Simulation summary

Au3In3Sn2 in Pmm2, (110) surface, 7.1 Å film by HSE06 => theoretical band gap 0.00 eV
CoBr2 in P-3m1, sheet, 1 layer by LDA+U => largest spin moment on one atom 2.575 μB
trigonal V3CoNi2Si3 in P3m1, No. 156, Si(Ni)[0] (next to 1 Si and 7 V), 36 atoms/cell by HSE06 => density of states within about 0.4 eV of the Fermi level 0.424 states/eV per atom
BaRh2Zn2 in I4/mmm, (100) surface, 9.0 Å film by HSE06 => density of states within about 0.2 eV of the Fermi level 0.337 states/eV per atom
tetragonal Ti2CoZn in P4/mmm, No. 123, (110) face, film thickness 4.2 Å by GGA-PBEsol => theoretical band gap 0.00 eV
Ti4NbCN4 in R-3m, neutral Ti vacancy (next to 6 N), 40-atom cell by HSEsol => density of states within about 0.4 eV of the Fermi level 0.256 states/eV per atom
orthorhombic Mg2GeO4 in Fddd, No. 70 by vdW-DF2 => mean electron effective mass 0.35 m_e
tetragonal ordered AlAs0.75Sb0.25 in I-42m, No. 121, S(As) (site 1 of 2), 1/15 substitution by HSE06 => theoretical widest gap near the Fermi level 1.641 eV, theoretical gap between filled and empty levels 0.000 eV
MoTe2 in P-6m2, sheet, 4 layers by LDA => theoretical smallest direct gap 1.020 eV; vs experiment: MoTe2 (P63/mmc): smallest direct gap 1.06 eV (roughly, as the A exciton's energy, at an unstated temperature, by spectroscopic ellipsometry, on exfoliated multilayer flakes)
tetragonal Ba2YO3F in P4/nmm, No. 129, (100) face, film thickness 6.5 Å by r2SCAN+D3(BJ) => ionization energy 3.61 eV
tetragonal TaW2Mo in P4/mmm, No. 123 by vdW-DF2 => density of states within about 0.4 eV of the Fermi level 0.450 states/eV per atom
tetragonal Ti8N4O in P-4m2, No. 115, Cl(N) (site 2 of 3), 1/8 substitution by GGA-PBEsol => density of states within about 0.4 eV of the Fermi level 0.632 states/eV per atom
ZnAs2 in P43212 by HSE06 => theoretical widest gap near the Fermi level 1.758 eV, theoretical gap between filled and empty levels 1.758 eV; vs experiment: ZnAs2 (monoclinic, P21/c): band gap 1.05 eV (exciton optical spectroscopy)
Cu3Ti-type Cu3Sn, (001) face, film thickness 4.8 Å by r²SCAN (remark: doubtful) => density of states within about 0.2 eV of the Fermi level 0.319 states/eV per atom
orthorhombic Sc2S3 in Fddd, No. 70, Se(S) (site 2 of 2), 1/24 substitution by DD-RSH-CAM => theoretical widest gap near the Fermi level 2.278 eV, theoretical gap between filled and empty levels 2.278 eV; vs experiment: undoped Sc2S3 (Fddd): band gap 2.8 eV
Ca4PdIn in C2/c, (110) surface, 14.5 Å film by r²SCAN => surface energy 0.63 J/m2